Calculated properties

Zn₄As₂Se in P6̄m2; MACE-MPA-0 (machine-learned potential); atomic volume 25.0 Å^3/atom
WRuIrPt in Pmm2; DFT-PBE; atomic volume 14.9 Å^3/atom
carborundum (SiC) in P6₃/mmc; r²SCAN+rVV10; atomic volume 14.8 Å^3/atom [expt.: SiC (R3m): volume 10.34 Å³/atom (diffraction)]
BaSrZr2O6 in Imm2, +1.2% uniaxial strain along [001]; SevenNet-l3i5 (machine-learned potential); atomic volume 15.0 Å^3/atom
fct PtCo; optB86b-vdW (remark: not the ground state; doubtful: the run may have ended in a false, metastable or unconverged electronic or spin state); atomic volume 13.1 Å^3/atom [expt.: volume 13.34 Å³/atom (diffraction)]
Hf2WMo3N6 in P3m1, -0.75% biaxial strain in the (0001) plane; DFT (r2SCAN); atomic volume 10.5 Å^3/atom
ordered Cd₀.₅Mg₀.₅S₀.₇₅Te₀.₂₅ in Pmmm, 2 GPa; DFT (r2SCAN); atomic volume 20.8 Å^3/atom
cubic SrF2 in Fm-3m, -1% biaxial strain in the (110) plane; PET-OMat-S (machine-learned potential); atomic volume 16.6 Å^3/atom [expt.: unstrained SrF2 (Fm-3m): volume 15.54 Å³/atom (diffraction)]
silicon(IV) oxide (SiO₂) in Cmcm, +0.5% (100) biaxial strain; non-SCC DFTB (tight binding); atomic volume 17.8 Å^3/atom [expt.: unstrained SiO2 (P3221): volume 12.58 Å³/atom (298 K, diffraction)]
MoSTe in P3̄m1, +0.8% (0001) biaxial strain; SevenNet-l3i5+D3(BJ) (machine-learned potential); atomic volume 21.0 Å^3/atom
AgCuBr2 in R3m, +0.75% uniaxial strain along [0001]; revPBE; atomic volume 29.0 Å^3/atom
ordered CdSe₀.₅Te₀.₅ in P4̄m2, +1% (001) biaxial strain; Stillinger-Weber (force field); atomic volume 31.0 Å^3/atom